Calculated properties

* Cr3Si-type triniobium aluminide: DFT-r2SCAN E_f -0.22 eV/atom; vs measured: formation enthalpy = -77 kJ/mol (powder, 298 K, Knudsen effusion vapour pressure)
* Ti7NbN8 [Fm-3m]: DFT-r2SCAN E_f -1.85 eV/atom